Computed values

CdZn$_{4}$S$_{5}$ (space group R3m, no. 160) (+2.25% [0001] uniaxial strain) was studied in HSE06+D3(BJ), where its computed band gap equals 2.67 eV. In experiments on CdZn4S5 (alloy, F-43m), the band gap is 3.25 eV (film, 190 nm, optical absorption).
LiMgAs (space group P4/nmm, no. 129) was studied in GGA-PBE, where its computed band gap equals 0.00 eV.
YLuSi$_{2}$O$_{7}$ (space group C2, no. 5) (biaxial ε$_{∥}$ = -1.6%, (001) plane) was studied in SCAN, where its computed band gap equals 5.33 eV.
Within rev-vdW-DF2, Hf$_{2}$TiS$_{3}$Se$_{3}$ (space group Cm, no. 8) (biaxial ε$_{∥}$ = -0.75%, (001) plane) is found to have a computed band gap of 0.00 eV.